Computed values

r²SCAN gives Be3ZnCd2S4Se2 in No. 1 a static dielectric constant of 9.

GGA-PBEsol gives LiKO in R3m a lowest optical phonon at the zone centre (negative if imaginary) of 180.5 cm⁻¹, a mean electronic relative permittivity of 3.226 and a long-wavelength refractive index (mean over directions) of 1.796.

MS-PBEl predicts that Ti2SnN in R-3m (on the lattice of Ti2GeN) has a density of states within about 0.2 eV of the Fermi level of 0.676 states/eV per atom and a mean Fermi velocity of 3.990 10⁵ m/s.

MACE-MPA-0 (machine-learned potential) gives ordered Mg0.4Cd0.2Zn0.4S in No. 119 a volume of 23 Å³ per atom.

r²SCAN predicts that ordered In0.5GaAl0.5NAs in No. 6 (at 6 GPa) has a volume of 16 Å³ per atom.

revTPSS predicts that MgScAuCu in No. 216 (at the lattice parameters of MgScIrCu) has a calculated band gap of 0.0 eV.

r²SCAN predicts that ordered MgSe0.5Te0.5 in No. 156 (at 3 GPa) has a lowest optical phonon at the zone centre (negative if imaginary) of 45.45 cm⁻¹, a mean lattice thermal conductivity at 300 K of 9.047 W/(m K), a lattice thermal conductivity across the c axis at 300 K of 9.548 W/(m K), a lattice thermal conductivity along the c axis at 300 K of 8.046 W/(m K) and a mean lattice thermal conductivity at 300 K with a single isotope of each element of 9.488 W/(m K).

mTASK gives chalcopyrite AgFeSe2 a magnetic moment of 0.0 μB per atom.

r²SCAN gives La2Rh3Ge in R-3m (-4.5% biaxial strain in the (0001) plane, other dimensions held) a density of states within about 0.2 eV of the Fermi level of 0.476 states/eV per atom, an energy relative to the unstrained cell of 74.36 meV/atom and a mean in-plane stress, positive in tension of -15.70 GPa.

r2SCAN+SOC predicts that CaMgAu2In2 in P-3m1 has a volume of 22 Å³ per atom.

GFN1-xTB (tight binding) predicts that alpha-Ti in P63/mmc (+1% uniaxial strain along [11-20]) (remark: without LO-TO splitting) has a highest zone-center phonon of 306 cm⁻¹.

GGA-PBEsol predicts that Au2AgSn in No. 119 has a resistivity times mean free path, ρλ (mean over directions) of 13.62 10⁻¹⁶ Ω m², a resistivity times mean free path, ρλ (in the basal plane) of 11.65 10⁻¹⁶ Ω m², a resistivity times mean free path, ρλ (along c) of 20.59 10⁻¹⁶ Ω m², a Poisson's ratio (Hill average) of 0.425, a longitudinal speed of sound in a polycrystal of 3.199 km/s and a transverse speed of sound in a polycrystal of 1.152 km/s.

r2SCAN-L predicts that RbMgSbI6 in P312 has an electron effective mass of 1.34 electron masses.

HSE gives Ti2AgAl3 in No. 65 (biaxial ε_∥ = +1.5%, (010) plane) a calculated band gap of 0.0 eV.

PET-OMat-S (machine-learned potential) gives Sc2ZrN3 in No. 164 a volume of 12 Å³ per atom.

MS0 gives Cs2HfCl2I4 in No. 12 a volume of 42 Å³ per atom.

r²SCAN predicts that V4Ni in No. 12 (biaxial ε_∥ = +3%, (001) plane) (remark: without LO-TO splitting) has a highest zone-center phonon of 286 cm⁻¹.

In the lab, unstrained AgAlO2 (Pna21) shows a band gap of 2.83 eV. HISS predicts that AgAlO2 in P63/mmc (+1% uniaxial strain along [0001]) has a calculated band gap of 3.5 eV.

MACE-MPA-0 (machine-learned potential) predicts that TiAg3S4 in No. 215 has a bulk modulus of 18 GPa.

OFR2 predicts that YPd5Si in No. 123 has a volume of 16 Å³ per atom.

r²SCAN predicts that SnSi2 in Imma (at 1 GPa) has a lattice constant a of 4.035 Å, a lattice constant b of 12.29 Å, a lattice constant c of 5.798 Å, a density of 4.041 g/cm³, a mean distance to the nearest neighbour of 2.426 Å and a shortest distance from Sn to its first shell of neighbours of 2.585 Å.

r2SCAN+D3(BJ) gives Ca4Cl3FAt4 in I-42m a volume of 30 Å³ per atom.

HSE predicts that CV2 in P-3m1 (+1.8% shear strain between [0001] and [1-100]) (remark: without LO-TO splitting) has a highest zone-center phonon of 708 cm⁻¹.

r²SCAN predicts that Ga2AlBSb4 in P-42m has a shear modulus (Hill average) of 40.57 GPa, a Young's modulus (Hill average) of 100.1 GPa, an elastic constant C11 of 104.8 GPa, an elastic constant C12 of 43.08 GPa and an elastic constant C13 of 42.37 GPa.

DSH predicts that H2As2ZrO6 in No. 164 has a calculated band gap of 8.2 eV.

HSE gives Sc2TiN2 in No. 166 (at the lattice parameters of Sc2ZrN2) a calculated band gap of 0.0 eV.

GGA-PBEsol gives MgZnSSe in P-4m2 (+2% biaxial strain in the (001) plane) a volume of 23 Å³ per atom.

GGA-PBEsol predicts that Ca4PI5 in No. 12 (remark: doubtful) has an electron effective mass of 0.58 electron masses.

MACE-MPA-0 (machine-learned potential) gives Pd2Cd3 in No. 164 a lowest optical phonon at the zone centre (negative if imaginary) of 73.55 cm⁻¹.

MS0 predicts that SrCaCdAsSb in No. 36 ([100] axis strained uniaxially by +2%) has a volume of 30 Å³ per atom.

GGA-PBEsol gives KRbPdO2 in No. 12 (remark: without LO-TO splitting) a highest zone-center phonon of 523 cm⁻¹.

rVV10 gives HfIrCu in Cmcm (-0.75% biaxial strain in the (010) plane) a density of states within about 0.2 eV of the Fermi level of 0.542 states/eV per atom.